Simulation summary

Crystal	Space group	Case	measured	Method	Remark	Result
Be<sub>2</sub>SiO<sub>4</sub> (beryllium orthosilicate)	R-3, #148	-	volume = 8.85 Å³/atom (diffraction)	HSEsol	-	average volume per atom 8.7 Å^3/atom
α-manganese(II) molybdate	-	-	-	PBE0	in its own antiferromagnetic order	net magnetic moment μ 0.00 μB/atom
Cr<sub>3</sub>C<sub>2</sub> (trichromium dicarbide)	Pnma, #62	-	volume = 8.98 Å³/atom (diffraction)	revPBE+D3	-	average volume per atom 8.5 Å^3/atom
Cu3Au-type PdCu<sub>3</sub>	-	-	-	vdW-DF3-opt2	-	formation energy per atom -0.10 eV atom⁻¹
NaYTe4O10	P42/nbc	-	volume = 16.82 Å³/atom (298 K, diffraction)	GGA-PBEsol	-	average volume per atom 16.7 Å^3/atom
Mg48Si34O85(OH)62	Pm	-	-	LDA	-	average volume per atom 9.5 Å^3/atom
Lu1 Pr1 Se3	Cmcm, #63	-	-	vdW-DF-cx	-	formation energy per atom -1.90 eV atom⁻¹
diamond cubic elemental silicon	-	-	zone-centre TO phonon = 520 cm⁻¹ (bulk, zero pressure, Raman), zone-centre LO phonon = 15.53 THz (diamond)	HSE06+D3	-	long-wavelength transverse optical (TO) phonon frequency 543 cm^-1; ν<sub>LO</sub>(Γ) 543 cm^-1
goslarite (ZnSO<sub>4</sub>·7H<sub>2</sub>O)	-	-	-	LDA	-	K<sub>0</sub> 36 GPa
CaI<sub>2</sub> (calcium diiodide)	P-3m1, #164	geometry optimized at the r²SCAN+rVV10 level	band gap = 6.0 eV	DD-r2SCANH with spin-orbit coupling	-	computed electronic band gap 5.42 eV
NaClO3	P213	-	bulk modulus = 25.89 GPa (cubic, 298 K, adiabatic, from single-crystal constants, resonance)	PBEsol, Reuss's bound at 300 K, on the crystal relaxed again in that	-	K<sub>0</sub> 20 GPa
L21 Ru<sub>2</sub>MnSi	-	-	-	GGA-PBEsol	in its own antiferromagnetic order	net magnetic moment μ 0.00 μB/atom
CdI2-type iron diiodide	-	-	a = 4.05, c = 6.752 Å (trigonal layered CdI2-type, 300 K, powder X-ray diffraction)	GGA-PBEsol	-	unit-cell parameter a 3.902 angstrom; cell length c 6.702 angstrom
scheelite-type lithium gadolinium tetrafluoride	-	-	-	vdW-DF-cx	-	elastic stiffness coefficient c<sub>33</sub> 151 GPa; elastic stiffness coefficient c<sub>44</sub> 35.8 GPa; elastic stiffness coefficient c<sub>66</sub> 21.2 GPa
PrAlO<sub>3</sub> (praseodymium orthoaluminate)	R-3c, #167	-	a = 5.334, c = 12.97 Å	vdW-DF3-opt2	-	unit-cell parameter a 5.360 angstrom; cell length c 12.984 angstrom
α-tristrontium phosphate	R-3m, #166	-	bulk modulus = 89.5 GPa (powder, room-temperature synchrotron XRD in multianvil press to 20 GPa)	vdW-DF3-opt2	-	K<sub>0</sub> 97 GPa
tetragonal bismuthyl iodide	P4/nmm, #129	-	-	RPBE	it relaxed far from the starting structure; without LO-TO splitting	highest-frequency Γ mode without LO–TO splitting 433 cm^-1
211 MAX phase Ta<sub>2</sub>AlC	-	-	-	r2SCAN+D4	-	average volume per atom 14.2 Å^3/atom
orthorhombic silicon(IV) selenide	-	geometry optimized at the r²SCAN+rVV10 level	SiSe2 (phase not stated): band gap = 2.4 eV	G₀W₀@r2SCAN	-	computed electronic band gap 3.49 eV
rock salt caesium hydride	Fm-3m, #225	-	band gap = 4.4 eV (at zero pressure)	r2SCANh	-	computed lowest direct bandgap 3.26 eV
kesterite CZGeS	-	-	a = 5.342, c = 10.51 Å (X-ray diffraction)	LDA	-	unit-cell parameter a 5.211 angstrom; cell length c 10.378 angstrom
hcp Tm	P63/mmc	-	volume = 30.10 Å³/atom (diffraction)	optB86b-vdW	-	average volume per atom 29.2 Å^3/atom
KNb<sub>3</sub>O<sub>8</sub> (potassium triniobate)	Cmcm, #63	-	a = 3.799, b = 21.16, c = 8.903 Å (diffraction, on the paper's own axes)	vdW-DF-cx	-	unit-cell parameter a 3.806 angstrom; lattice parameter b 21.339 angstrom; cell length c 8.944 angstrom
zinc blende gallium mononitride	F-43m, #216	-	GaN (P63mc): volume = 11.52 Å³/atom (diffraction)	optB86b-vdW	-	average volume per atom 11.6 Å^3/atom
alpha-manganese monoarsenide	P6<sub>3</sub>/mmc, #194	-	ordered moment = 3.5 μB (NiAs type, powder, for Mn, 130 K, magnetic form factor extrapolated to zero scattering vector, neutron diffraction), ordered moment = 0.23 μB (NiAs type, for As, antiparallel to Mn moment, ferromagnetic state, neutron diffraction)	HSE06	-	spin moment per Mn atom 4.19 Bohr magnetons; spin moment per As atom 0.27 Bohr magnetons
In1 Li1	Fd-3m, #227	-	bulk modulus = 39 GPa (NaTl type)	HSE06	-	K<sub>0</sub> 40 GPa
rock-salt RbCl	Fm-3m	-	a = 6.581 Å (NaCl structure, 300 K)	vdW-DF2	-	unit-cell parameter a 6.675 angstrom
spinel manganous ferrite	-	-	-	r²SCAN	-	crystal cohesive energy 5.20 eV atom⁻¹
Ge3 Ti5	P6<sub>3</sub>/mcm, #193	-	-	vdW-DF3-opt2	-	spin moment per Ti atom 0.00 Bohr magnetons
bcc elemental tantalum	-	-	volume = 18.01 Å³/atom (diffraction)	revPBE	-	average volume per atom 18.5 Å^3/atom
Sr(NO<sub>3</sub>)<sub>2</sub> (strontium dinitrate)	Pa-3, #205	-	static permittivity = 5.33 (cubic, at 167 kHz)	PBE+D3	-	static relative permittivity 6.4
Na2WO4	Fd-3m	-	volume = 13.59 Å³/atom (298 K, diffraction)	r2SCAN0	-	average volume per atom 13.2 Å^3/atom